formula; space group; system; experiment; functional; remark; result
GeSiSn; Cm; -; -; DFT (r2SCAN); -; "highest zone-centre vibration of the computed cell 426.2 cm⁻¹; energy of mixing from Ge2Si and Sn2Si in the Imma structure 7.900 meV/atom"
Ca₄Cl₅P; C2/m; +2% uniaxial strain along [100], other dimensions held; -; DFT (PBEsol); -; "lowest optical phonon at the zone centre (negative if imaginary) 56.42 cm⁻¹; mean electronic relative permittivity 3.598; long-wavelength refractive index (mean over directions) 1.897"
CaCoGe₂Mn; I4̄m2; -; -; DFT (LDA); -; net moment 0.44 μB per atom
Ge₄SiSn₇; P3m1; -; -; r2SCAN+SOC; -; volume 29.7 Å³ per atom
NW₂; P6₃/mmc; -0.8% biaxial strain in the (0001) plane; -; DFT (r2SCAN); -; volume 12.0 Å³ per atom
2H-CSi; -; -0.5% uniaxial strain along [11-20]; -; GFN1-xTB (tight binding); -; "energy relative to the unstrained cell 0.313 meV/atom; uniaxial stress, positive in tension -1.772 GPa"
NaCl-type CaSe; -; +1.5% uniaxial strain along [111]; unstrained CaSe (Fm-3m): band gap = 3.85 eV; TASK; doubtful: the run may have ended in a false, metastable or unconverged electronic or spin state; calculated band gap 3.47 eV
MnOZr₃; Pm3̄m; -2% uniaxial strain along [110]; -; DFT (r2SCAN); -; net moment 0.55 μB per atom